Calculated properties

## tetragonal FeScGe in #139, AFM, alternating (001) planes
DFT (PBEsol) results
volume: 15.7 Å³ per atom

## Heusler Co2FeGe in #225, biaxially strained by -2% in the (110) plane
SevenNet-l3i5 (machine-learned potential) results
volume: 11.6 Å³ per atom

## trigonal PtNa2C6N6 in #162, biaxially strained by +1% in the (0001) plane
hybrid DFT (HSE06) results
volume: 17.6 Å³ per atom

## tetragonal Ag2TaHf5 in #115, under uniaxial strain of +2.4% in the [001] direction
PET-MAD-S 1.6 (machine-learned potential) results
volume: 20.0 Å³ per atom

## hexagonal Al6Zn2Fe in #189, biaxially strained by -1% in the (0001) plane
PET-OMat-S (machine-learned potential) results
volume: 15.0 Å³ per atom

## orthorhombic C8H10 in #61
rVV10 results
remark: doubtful: two programs disagree under rVV10
volume: 9.0 Å³ per atom
measured: volume 9.77 Å³/atom (150 K, diffraction)

## C12H24N2S2 in P-1, at 4.5 GPa
HSE06+D3(BJ) results
volume: 7.1 Å³ per atom

## ScOs2 in Fd-3m
DFT (PBEsol) results
volume: 16.3 Å³ per atom

## rhombohedral CrW4Nb2Ta in #166
MACE-MPA-0 (machine-learned potential) results
volume: 16.4 Å³ per atom

## cubic Cu5O8 in #216
DFT (r2SCAN) results
remark: doubtful
volume: 10.5 Å³ per atom

## trigonal Pt2TiS2Se4 in #164
GFN1-xTB (tight binding) results
remark: doubtful: it relaxed to a cell whose proportions differ from the given one's by over 8%
volume: 18.0 Å³ per atom

## tetragonal AuNiPd6 in #123, AFM, alternating (001) planes
DFT (PBEsol) results
volume: 14.4 Å³ per atom

## tetragonal ordered Mg0.2Cd0.8O in #87, under uniaxial strain of +2% in the [100] direction
MACE-MPA-0 (machine-learned potential) results
volume: 12.9 Å³ per atom

## Sr4CaZn in P4/mmm, -2.4% biaxial strain in the (001) plane
AM05 results
volume: 38.1 Å³ per atom

## hexagonal NiCo2Mo3 in #187
DFT (r2SCAN) results
volume: 13.1 Å³ per atom

## orthorhombic TaScO4 in #18
MACE-MPA-0+D3(BJ) (machine-learned potential) results
volume: 11.8 Å³ per atom

## VCo3 in Pm-3m, +3% biaxial strain in the (111) plane
DFT (r2SCAN) results
volume: 11.0 Å³ per atom
measured: unstrained VCo3 (P6/mmm): volume 11.21 Å³/atom (diffraction)

## tetragonal C24H20Si in #114, biaxially strained by +0.5% in the (110) plane
HSE06+D3 results
volume: 9.8 Å³ per atom
measured: unstrained C24H20Si (P-421c): volume 10.29 Å³/atom (293 K, diffraction)

## orthorhombic Al2CoPd6 in #69
hybrid DFT (HSE06) results
remark: not the ground state
volume: 14.4 Å³ per atom

## tetragonal Al3AgAs2Se2 in #115
DFT (r2SCAN) results
volume: 23.8 Å³ per atom

## monoclinic C7H5N in #7
HSE06+D3 results
volume: 10.6 Å³ per atom
measured: volume 10.72 Å³/atom (135 K, diffraction)

## trigonal Zn2TlCsP2 in #164
DFT (LDA) results
volume: 23.9 Å³ per atom

## monoclinic TaInO4, biaxially strained by +0.5% in the (001) plane
PET-OMat-S (machine-learned potential) results
volume: 12.6 Å³ per atom
measured: unstrained TaInO4 (P2/c): volume 11.98 Å³/atom (diffraction)

## Co3AgNi4 in P4/mmm
DFT (r2SCAN) results
volume: 11.5 Å³ per atom

## orthorhombic Cl in #64, at p = 3 GPa
HSE06+D3 results
volume: 23.7 Å³ per atom
measured: Cl (Cmce) at ambient pressure: volume 27.89 Å³/atom (55 K, diffraction)

## tetragonal Pd4RuFe3Sc8 in #139, at p = 12 GPa
PET-MAD-S 1.6 (machine-learned potential) results
volume: 15.1 Å³ per atom

## InMoN2 in R-3m
MACE-MPA-0 (machine-learned potential) results
volume: 12.2 Å³ per atom

## tetragonal SnCo6Hf in #123
DFT (PBEsol) results
volume: 12.4 Å³ per atom

## orthorhombic Fe4NbHf2Ge4 in #71
DFT (r2SCAN) results
remark: doubtful
volume: 15.0 Å³ per atom

## Ba2WGaO6 in Fm-3m
DFT (PBEsol) results
volume: 12.8 Å³ per atom

## hexagonal GaAlZn4O7 in #194, biaxially strained by -3% in the (0001) plane
CHGNet 0.3.0+D3(BJ) (machine-learned potential) results
volume: 10.8 Å³ per atom

## monoclinic GaAuNa2F6 in #12, biaxially strained by +1% in the (100) plane
hybrid DFT (HSE06) results
volume: 15.1 Å³ per atom